compound, symmetry, system, method, remark, result, lab value
Nb5In3, Cmmm, -, PBEsol, -, volume 18.6 Å³ per atom, -
CsKRb2Na4Te4, I4mm, -, r²SCAN, -, static dielectric constant 8.1, -
Zr3Sn, Pm-3m, -, r²SCAN-L, -, volume 22.3 Å³ per atom, Zr3Sn (Pm-3n): volume = 22.31 Å³/atom (diffraction)
LiZrSe2, P-3m1, -1.5% uniaxial strain along [0001], WC, -, density of states within about 0.2 eV of the Fermi level 0.420 states/eV per atom; mean Fermi velocity 5.039 10⁵ m/s, -
InAl4SbAs4, Imm2, -, optB88-vdW, -, electron effective mass 0.08 electron masses, -
TiNb2WN4, Pmm2, -, mBEEF, -, density of states within about 0.2 eV of the Fermi level 0.182 states/eV per atom, -
L12 Ni3Sn, Pm-3m, -, LDA, -, lowest optical phonon at the zone centre (negative if imaginary) 149.4 cm⁻¹, -
Ti2Pt2GeSi, R3m, -, HSE06, -, calculated smallest direct gap 2.050 eV, -
PdCoO2 delafossite, -, -, PBEsol, -, phonon-limited resistivity at 300 K 4.4 μΩ cm, "resistivity = 2.6 μΩ cm (delafossite, in the basal plane, 300 K, transport)"
SnGeO4, I-4m2, -, rSCAN, -, calculated band gap 1.99 eV, -
AgNi2InSb, P3m1, -, PBEsol, -, phonon-limited resistivity at 300 K 11.5 μΩ cm, -
NaBeBi, P6_3/mmc, -, PBEsol, doubtful: two programs disagree under PBEsol, lattice thermal conductivity along the c axis at 300 K 0.929 W/(m K), -